{"compound": "LuTlS2", "space_group": "No. 164", "method": "HSE", "volume per atom [Å³/atom]": 25.7}
{"compound": "NbY2SiN5", "space_group": "No. 129", "method": "HSE", "volume per atom [Å³/atom]": 13.1}
{"compound": "Co3BaO6", "space_group": "No. 148", "method": "r2SCAN+U", "volume per atom [Å³/atom]": 12.8}
{"compound": "Bi4Pd3Nd3", "space_group": "No. 146", "method": "r²SCAN", "volume per atom [Å³/atom]": 27.4}
{"compound": "Fe4F13", "space_group": "C2/m", "method": "r2SCAN+U", "volume per atom [Å³/atom]": 12.8}
{"compound": "Ba2GeS4", "space_group": "No. 62", "method": "r2SCANh", "volume per atom [Å³/atom]": 27.5, "experiment": "volume 26.92 Å³/atom (diffraction)"}
{"compound": "Tc2TiO6", "space_group": "No. 162", "system": "no spin", "method": "r2SCAN+U", "volume per atom [Å³/atom]": 10.2}
{"compound": "tetragonal zircon BiVO4", "space_group": "I41/amd", "method": "r²SCAN", "volume per atom [Å³/atom]": 14.3, "experiment": "volume 14.63 Å³/atom (diffraction)"}
{"compound": "Sc5B10C4", "space_group": "No. 10", "method": "r²SCAN", "volume per atom [Å³/atom]": 9.7}
{"compound": "LiSc2TaN4", "space_group": "I4/mmm", "system": "no spin", "method": "r²SCAN", "volume per atom [Å³/atom]": 10.7}
{"compound": "Rh2SrH6", "space_group": "No. 227", "method": "r²SCAN", "volume per atom [Å³/atom]": 9.4}
{"compound": "BeMg5N4", "space_group": "No. 6", "method": "r²SCAN", "volume per atom [Å³/atom]": 11.4}
{"compound": "TcCsH8", "space_group": "No. 10", "method": "r²SCAN", "volume per atom [Å³/atom]": 12.3}
{"compound": "Lu2H2TeSe", "space_group": "P3m1", "method": "r²SCAN", "volume per atom [Å³/atom]": 17.1}
{"compound": "β-elemental tin", "system": "no spin", "method": "r2SCAN+rVV10", "volume per atom [Å³/atom]": 27.1, "experiment": "Sn (I41/amd): volume 27.05 Å³/atom (diffraction)"}
{"compound": "PdLuGe2", "space_group": "No. 71", "method": "r²SCAN", "volume per atom [Å³/atom]": 18.7}
{"compound": "SrAs2O6", "space_group": "No. 162", "method": "r2SCAN+rVV10", "volume per atom [Å³/atom]": 12.3}
{"compound": "erbium trichloride", "space_group": "No. 155", "method": "vdW-DF3-opt2", "volume per atom [Å³/atom]": 28.1}
{"compound": "AcLuS3", "space_group": "No. 63", "method": "r²SCAN", "volume per atom [Å³/atom]": 24.8}
{"compound": "rock-salt tantalum(III) nitride", "method": "GGA-PBE", "volume per atom [Å³/atom]": 10.8, "experiment": "TaN (P6/mmm): volume 11.31 Å³/atom (diffraction)"}
{"compound": "Co6Re6As", "space_group": "No. 166", "method": "r²SCAN", "volume per atom [Å³/atom]": 12.4}
{"compound": "LuAlH3F9", "space_group": "No. 146", "method": "r²SCAN", "volume per atom [Å³/atom]": 11.8}
{"compound": "Be4HfC3", "space_group": "No. 166", "method": "r2SCAN+rVV10", "volume per atom [Å³/atom]": 8.2}
{"compound": "Fe2ZnSe4", "space_group": "No. 121", "method": "r²SCAN", "volume per atom [Å³/atom]": 23.6}